DFT results

compound  space group  system  functional  theoretical band gap [eV]  lab value
MoHfN  Pmn2₁  lattice parameters set to HfTiN values  r2SCAN  0.00  -
NaCl-type BaSe  -  at 1.5 GPa  PBEsol  1.77  BaSe (Fm-3m) at ambient pressure: band gap = 3.58 eV
AlGaInP₃  P3m1  -  PBE  1.24  -
BiAuS₂  P3m1  lattice parameters set to AuInS₂ values  LDA  0.00  -
GaAu  Pnma  -  PBE  0.00  band gap = 0 eV (a metal, no gap)
PbZnCdGeO₆  R3  lattice parameters set to CdZnSnGeO₆ values  HSE06@PBE  2.27  -
GeSiC₂  P4̄m2  (001)-plane biaxial strain: -2.25%  GFN1-xTB (tight binding)  2.07  -
Ta₄HfC₅  R3̄m  (0001)-plane biaxial strain: -0.5%  r2SCAN  0.00  -